Simulation summary

Formula & Symmetry & Case & Functional & Result & lab value \\
\hline
chantalite (CaAl$_2$SiO$_4$(OH)$_4$) & - & - & DD-r2SCANH & calculated band gap 8.93 eV & - \\
MgS & P63/mmc & - & r2SCAN & G-modulus 52 GPa; Young's modulus 127 GPa & - \\
CaGeO$_3$ garnet & - & - & HSE06 & ΔH$_f$ -2.39 eV atom⁻¹ & CaGeO3 (P-1): formation enthalpy = -1280 kJ/mol (298 K, thermochemical tables) \\
MnFe$_2$Sb$_2$(PO$_4$)$_6$ & R$\bar{3}$, No. 148 & - & r2SCAN+U & net spin moment 0.14 Bohr magnetons per atom & - \\
ZnSb2O6 & P42/mnm & - & the study of doping limits (r2SCAN, against HSE06's band edges) & p-type doping limit above the VBM 1.56 eV; depth of the n-type pinning level below the bottom of the conduction band -1.44 eV & - \\
Ba3Ca2Ge3 & Cmcm & (041) surface & r2SCAN & γ$_{surf}$ 0.52 J m-2 & - \\
ZnMn2O3 & C2/m & - & r2SCAN & B$_0$ 173 GPa & - \\
Li$_2$ZnGeSe$_2$S$_2$ & Pmn2$_1$, No. 31 & anion: S & r2SCAN+rVV10 & energy change on hydrolysis to give H$_2$S 0.02 eV per H₂O & - \\
MgCrO$_4$ & R$\bar{3}$c, No. 167 & - & r2SCAN0 & calculated band gap 5.05 eV & - \\
K5NbO5 & C2/c & (10-2) surface & r2SCAN & γ$_{surf}$ 0.39 J m-2 & - \\
CeTi2O6 & C2/m & - & HSE06 & calculated minimum direct band gap 3.90 eV & band gap = 2.7 eV \\
Zr$_{11}$VO$_{24}$ & P1, No. 1 & - & r2SCAN+U & mass per unit volume 5.67 g cm⁻³; formation energy with respect to competing phases 21 meV/atom & - \\
L12 LaSn$_3$ & - & - & r2SCAN & ΔH$_f$ -0.56 eV atom⁻¹ & formation enthalpy = -253.6 kJ/mol \\
Mg$_{10}$P$_4$N$_{13}$F & Cm, No. 8 & - & HSE06 & calculated band gap 3.95 eV & - \\
Ba7CaO8 & Fm-3m & - & r2SCAN & G-modulus 38 GPa; Young's modulus 99 GPa & - \\
TlSr$_{16}$Bi$_8$Sc$_6$RhO$_{48}$ & P$\bar{1}$, No. 2 & - & r2SCANh & mean atomic volume 13.7 Å³/atom & - \\
spinel MnCr$_2$S$_4$ & - & - & r2SCAN & ΔH$_f$ -1.11 eV atom⁻¹ & - \\
rhombohedral CsGeBr3 & R3m & - & HSE06+D3 & calculated minimum direct band gap 1.40 eV; calculated energy gap including spin-orbit interaction 1.32 eV; mass per unit volume 4.34 g cm⁻³; formation energy with respect to competing phases -27 meV/atom & - \\
NaCl-type InSe & - & - & r2SCAN+rVV10 & mean atomic volume 24.8 Å³/atom & - \\
NiAl2Te4 & R-3m & - & r2SCAN+rVV10 & G-modulus 19 GPa; Young's modulus 47 GPa & - \\
Sc$_5$GaS$_4$ & I4/m, No. 87 & - & r2SCAN & calculated band gap 0.00 eV & - \\
Zn26SnTe27 & Cm & (201) surface & r2SCAN+rVV10 & γ$_{surf}$ 0.48 J m-2 & - \\
Zr$_3$Ta$_2$N$_4$(10$\bar{1}$1) slab & P6$_3$/mmc, No. 194 & - & r2SCAN & work function Φ 3.20 eV & - \\
Ta$_2$SiO$_7$ & C2/c, No. 15 & - & r2SCAN & net spin moment 0.00 Bohr magnetons per atom & - \\